DFT results

r²SCAN+rVV10 run on bismuth tin sulfide (Bi2Sn2S5) [P-3m1] finished: net magnetic moment μ = 0.00 μB/atom
r²SCAN+rVV10 run on monoclinic ZrO2 [P21/c], (110) slab finished: surface energy γ = 1.71 J m⁻² [observed: ZrO2 (monoclinic, P21/c): mean surface energy 3.4 J/m² (surface enthalpy, anhydrous surface, averaged over facets, calorimetry on nanoparticles)]
r²SCAN+rVV10 run on CuAgAsP3 [P-1] finished: crystallographic density Dx = 5.22 g/cm³, E_coh = 3.55 eV/atom
DFT-r2SCAN run on Al4CON2 [I-42m] finished: enthalpy of formation = -1.51 eV/atom
r²SCAN+rVV10 run on MoB2S4 [P-6m2] finished: bulk modulus K = 60 GPa
r²SCAN+U run on iron oxide (FeO) [Ama2] finished: largest atomic magnetic moment = 3.31 μB, spontaneous magnetization = 0.00 T, FM stabilisation energy against the most favourable competing order = -71 meV per magnetic atom [observed: FeO (Fm-3m): ordered moment 4.03 μB (for Fe, for the composition Fe₀.₉₉O, at 8 K, by neutron diffraction, on a powder)]
r²SCAN+rVV10 run on bismuth antimonide (Bi2Sb) [Pmma], (010) slab finished: surface energy γ = 0.34 J m⁻²
DFT-HSE06 run on barium nickel oxide (BaNiO3) [P63cm], temperature: 300 finished: BTE-calculated κ_latt in the direction of easiest heat flow at 300 K (DFT-HSE06) = 37.56 W/(m K), Tr(κL)/3 of the isotope-pure crystal at 300 K from the phonon Boltzmann equation with HSE06 = 15.73 W/(m K), relative weight of the four-phonon channel in the scattering of phonons that carry heat, from HSE06-based Boltzmann transport at 300 K = 8.6 %, phonon mean free path at 50% cumulative lattice thermal conductivity at 300 K (BTE, HSE06) = 17.9 nm, aa component of the lattice thermal conductivity tensor at 300 K (phonon Boltzmann equation, DFT-HSE06) = 2.29 W/(m K), κL along b at 300 K (BTE, HSE06) = 2.29 W/(m K)
ensemble Monte Carlo (on r²SCAN's valleys corrected by HSE06, with an input set by hand) run on Li2Cd3GeTe3Se2S [P1], bands: hse06, direction: fastest, kelvin: 300, field: 100, length: 50, deformation: 0.5 (remark: with an input chosen by hand) finished: maximum electron drift velocity = 1.15 10⁷ cm/s, applied field needed to bring electrons to 90% of their highest drift velocity = 58 kV/cm, threshold field Eth for peak electron velocity = 79 kV/cm, percentage fall in electron velocity from its maximum on doubling the field = 25 %, electron vd (100 kV/cm) = 1.09 10⁷ cm/s, electron ⟨E⟩ at 100 kV/cm = 0.421 eV
DFT-r2SCAN run on Au [P-3c1] finished: volume = 17.8 Å^3/atom [observed: Au (Fm-3m): volume 16.88 Å³/atom (293 K, diffraction)]
DFT-r2SCAN run on MgMo2N2S2 [P-3m1], (0001) slab finished: surface energy γ = 0.04 J m⁻²
r²SCAN+U run on niobium vanadium oxide (Nb2VO4) [P1] finished: bulk modulus K = 150 GPa